Q: What does GGA-PBEsol give for ClKO3 (space group Pnma, No. 62)?
A: The cell volume per atom is 17.4 Å³/atom.
When it is measured, the volume is 17.35 Å³/atom (296 K, diffraction).

Q: What does r2SCAN with spin-orbit coupling, self-consistent give for L10 FePt (space group P4/mmm)?
A: The magnetic anisotropy constant K (r²SCAN, self-consistent) is 10.15 MJ/m³ and the self-consistent r2SCAN magnetic anisotropy energy per magnetic atom is 1.762 meV.

Task: estimate the r²SCAN result for FeO3Rb3 (space group P63/m, No. 176).
Answer: enthalpy of formation -1.43 eV atom⁻¹

Task: estimate the r²SCAN result for BaCo2Si2 (space group I4/mmm).
Answer: compression modulus 78 GPa

Q: What does an independent-particle absorption spectrum (r2SCAN, shifted to HSE06's gap) give for EuO4S (space group I41/a, No. 88) (gap: HSE06, wavelength: 589, thickness: 500)?
A: The calculated absorption onset relative to the band gap is 0.12 eV, the difference in optical absorption threshold between polarizations is 0.00 eV, the α(589 nm) is 0.00 per μm, the theoretical maximum solar cell efficiency for a film 500 nm thick is 0.0 %, the RI at 589 nm is 1.76 and the Δn(589 nm) is 0.010.
Experiment gives EuO4S (BaSO4 type, Pnma) a refractive index of 1.666 (single crystal, at 589 nm, least principal value).

Q: What does r2SCAN+U give for CoFe5O8 (space group F-43m)?
A: The magnetization M is 0.93 μ_B/atom.

Q: What does r2SCAN+U give for CoF6Sb (space group R-3, No. 148)?
A: The enthalpy of formation is -2.35 eV atom⁻¹.

Task: estimate the r²SCAN result for AlLaSi (space group I41md, No. 109).
Answer: crystal density 4.67 g/cm^3, cohesive energy of the solid 4.81 eV atom⁻¹ and N(E_F) 0.11 per eV per atom

Q: What does r2SCAN+rVV10 give for IrNiPS3 (space group P21, No. 4)?
A: The crystal density is 6.92 g/cm^3, the decomposition energy (negative if stable) is 89 meV per atom and the cohesive energy of the solid is 4.80 eV atom⁻¹.

Task: estimate the HSE result for Rb2SrMgP2 (space group Ibam).
Answer: calculated direct band gap 1.90 eV

Task: estimate the PBEsol+DMFT at 600 K result for rutile F2Mn (space group P42/mnm, No. 136) (double counting: following, kelvin: 600).
Answer: magnetic-ion contribution to the states at the poorer edge of the DMFT gap (0 if there is no gap or a wide band sets it) 0.0 % and mean long-time local moment on manganese in dynamical mean-field theory 4.9 μ_B

Task: estimate the r2SCAN+rVV10 result for BrCrMnSe2 (space group Pnma, No. 62).
Answer: enthalpy of formation -0.91 eV atom⁻¹

Task: estimate the r²SCAN result for Ga3NiSi2Y3 (space group P-62m, No. 189).
Answer: enthalpy of formation -0.73 eV atom⁻¹

Q: What does rev-vdW-DF2 give for BO3Rb3 (space group P-62m, No. 189)?
A: The crystal density is 1.36 g/cm^3.

Q: What does HSE06+D3 give for BrNTh (space group P4/nmm, No. 129)?
A: The calculated direct band gap is 3.65 eV, the crystal density is 8.95 g/cm^3 and the decomposition energy (negative if stable) is -336 meV per atom.

Q: What does r2SCAN+U give for Fe3MoO6 (space group R3)?
A: The cell volume per atom is 10.6 Å³/atom.

Task: estimate the r²SCAN result for BeLiN (space group P213, No. 198).
Answer: magnetization M 0.00 μ_B/atom

Task: estimate the r²SCAN result for RbFeZnP2 (space group Cccm).
Answer: calculated E_gap 0.74 eV

Task: estimate the HSE result for BaCuGaH6 (space group P3m1, No. 156).
Answer: calculated direct band gap 2.10 eV

Q: What does r²SCAN give for SrRu2O6 (space group Pmn21)?
A: The max. atomic moment is 1.22 μ_B, the μ_0M is 0.00 T and the FM stabilisation energy against the most favourable competing order is -183 meV per magnetic atom.
As measured, SrRu2O6 (P-31m) has an ordered moment of 1.471 μB (for Ru, 20 K, neutron powder diffraction).

Q: What does the learned potential PET-OMat, at its own relaxed structure and not DFT's give for K9Sm2Zn5 (space group P-3m1, No. 164)?
A: The volume after relaxation with a machine learning potential is 49.96 Å³/atom, the formation energy ΔE_f with structures relaxed and evaluated by a machine-learned interatomic potential is -0.091 eV atom⁻¹ and the ML-potential decomposition energy (negative if stable, all structures relaxed with the same potential) is 70 meV per atom.

Task: estimate the PET-OMAD result for Br6Cs2LiSc (space group Fm-3m, No. 225).
Answer: temperature derivative of pressure at constant volume and 300 K from a machine-learned interatomic potential 2.48 MPa/K

Task: estimate the r²SCAN result for NaSe2Ta (space group P63/mmc, No. 194).
Answer: magnetization M 0.00 μ_B/atom

Q: What does r²SCAN give for Ca2Al2O5 (space group Pmc21)?
A: The magnetization M is 0.00 μ_B/atom.

Task: estimate the r²SCAN result for In2Ir2Sr (space group I4/mmm, No. 139).
Answer: compression modulus 107 GPa

Task: estimate the r2SCAN+rVV10 result for MnSiZr (space group P4/nmm, No. 129).
Answer: magnetization M 0.00 μ_B/atom

Q: What does r²SCAN give for As2HMn2Rb (space group I4mm, No. 107)?
A: The max. atomic moment is 3.95 μ_B, the μ_0M is 0.00 T and the FM stabilisation energy against the most favourable competing order is -449 meV per magnetic atom.

Task: estimate the r²SCAN result for HfMgS2 (space group P63/mmc, No. 194).
Answer: cell volume per atom 17.3 Å³/atom

Task: estimate the r²SCAN result for LuO3Ti (space group R3c, No. 161).
Answer: calculated direct band gap 0.50 eV

Task: estimate the HSEsol result for CdS2Zn (space group I-42d, No. 122).
Answer: calculated direct band gap 2.54 eV, crystal density 4.61 g/cm^3 and decomposition energy (negative if stable) 7 meV per atom

Q: What does r²SCAN give for Cs2O8SbSc2Sm (space group P-1, No. 2)?
A: The crystal density is 4.79 g/cm^3 and the decomposition energy (negative if stable) is 78 meV per atom.

Q: What does r²SCAN give for AgBi2VO6 (space group Cm)?
A: The compression modulus is 71 GPa.